LAK run on B3GaN4 [P3m1] finished: computed band gap = 3.87 eV
GGA-PBEsol run on TaNbCuAl3 [R3m], -2% strain applied along the [1-100] axis finished: computed band gap = 0.00 eV
DFT-LDA run on AlPOTe3 [P1] finished: computed band gap = 0.68 eV
HSE run on alpha-TeO2 [P41212], (110) in-plane biaxial strain of -3% finished: computed band gap = 3.96 eV; vs expt.: TeO2 (P41212): optical gap = 3.69 eV (from a Tauc plot for an indirect gap, at room temperature, by diffuse reflectance, on a powder)
AM05 run on Zn2VO4 [Fd-3m] finished: computed band gap = 0.00 eV
HSE run on Si2CGe [P3m1], (0001) in-plane biaxial strain of +0.8% finished: computed band gap = 0.00 eV
DD-RSH-CAM run on CsNa2RhCl6 [R-3], keeping the CsAg2RhCl6 lattice finished: computed band gap = 6.76 eV
revTPSS run on Ti2Pt2GeSi [R3m] finished: computed band gap = 0.96 eV
HSEsol+SOC run on CsKO2Cl [Cm] finished: computed band gap = 0.00 eV
HSE run on Ba3SSe2 [Immm] finished: computed band gap = 2.86 eV
HSE run on La2AgMg [Amm2] finished: computed band gap = 0.00 eV
GAM run on K3BiSe4 [Cmmm] (remark: doubtful: it relaxed to a cell whose proportions differ from the given one's by over 8%) finished: computed band gap = 0.00 eV
HSE run on YSb [P63/mmc] finished: computed band gap = 0.00 eV
HISS run on TlBr2I [P63/mmc] finished: computed band gap = 3.13 eV
vdW-DF2 run on Rb2AgInCl6 [Fm-3m], keeping the Rb2AgGaCl6 lattice finished: computed band gap = 0.85 eV
HSE run on SnMoS2Se2 [P-6m2], keeping the TiMoS2Se2 lattice finished: computed band gap = 0.70 eV